First-principles data

At the OFR2 level, D024 ZrPd3 in P63/mmc shows an average volume per atom of 15.8 A^3/atom. Experiment gives it a volume of 15.74 Å³/atom (diffraction).
According to PBE+D3, Heusler Co2MnSi in Fm-3m has a magnetic moment per atom of 1.25 μ_B/atom. Experiment gives it a saturation moment per atom of 1.27 μB.
According to rVV10, defect chalcopyrite ZnGa2S4 in I-4 has a unit-cell edge length a of 5.342 Å and a lattice parameter c of 10.497 Å. Experiment gives it a = 5.274, c = 10.44 Å (defect chalcopyrite, 298 K, structure assignment uncertain).
At the B3LYP level, tetragonal LiLuF4 shows a shear modulus (isotropic average) of 37.6 GPa, a polycrystalline Young's modulus E of 98.3 GPa, an effective isotropic Poisson ratio of 0.309, a stiffness matrix element C11 of 131 GPa, a stiffness matrix element C12 of 52.6 GPa and a stiffness matrix element C13 of 61.5 GPa.
According to r²SCAN+D3, CsSCN in Pnma has an average volume per atom of 25.9 A^3/atom. In the lab, CsSCN (Pnma) shows a volume of 26.31 Å³/atom (diffraction).
At the rev-vdW-DF2 level, CuNb3O8 in P21/c shows a calculated bandgap energy of 0.79 eV. When it is measured, the band gap is 1.3 eV (300 K).
At the BLYP level, PbO in P4/nmm (remark: it relaxed far from the starting structure) shows an average volume per atom of 48.3 A^3/atom. Measurements on PbO (P4/nmm) find a volume of 19.67 Å³/atom (182 K, diffraction).
According to B3LYP, EuAuSb in P63/mmc has a spin moment at the Eu site of 6.97 Bohr magnetons.